DFT results

stibnite Sb$_2$S$_3$; PET-OMat-S+D3(BJ) (machine-learned potential); cell volume per atom 23 Å3/atom; vs observed: volume = 24.33 Å³/atom (225 K, diffraction)
yttrium gallium oxide Y$_4$Ga$_2$O (#139); MACE-MPA-0 (machine-learned potential); cell volume per atom 23 Å3/atom
In2GaN2As (P3m1); SCAN; cell volume per atom 18 Å3/atom
ZnIn$_2$S$_2$Se$_2$ (#1), P = 8 GPa; r2SCAN meta-GGA; cell volume per atom 22 Å3/atom
strontium scandium silver telluride SrScAgTe$_3$ (#63); MS0; cell volume per atom 29 Å3/atom
monoclinic Ga$_2$O$_3$, biaxially strained by -1.2% in the (100) plane; DFT (PBEsol); cell volume per atom 10 Å3/atom; vs observed: unstrained Ga2O3 (C2/m): volume = 10.44 Å³/atom (273 K, diffraction)
Sr$_4$CdSnP$_2$As$_2$ (#6); HSE06 hybrid DFT; cell volume per atom 31 Å3/atom
niobium molybdenum silicide NbMo$_2$Si$_6$ (#21), biaxially strained by -2% in the (001) plane; DFT (PBEsol); cell volume per atom 13 Å3/atom
scandium vanadium nitride ScVN$_2$ (#166); HSE06 hybrid DFT; cell volume per atom 10 Å3/atom
YAgSSe (#166); r²SCAN+SOC; cell volume per atom 23 Å3/atom
CoNiB2 (Amm2), at 12 GPa; optB88-vdW; cell volume per atom 8 Å3/atom
HfZrTi$_8$Mn$_2$ intermetallic (#2); HSE06 hybrid DFT; cell volume per atom 17 Å3/atom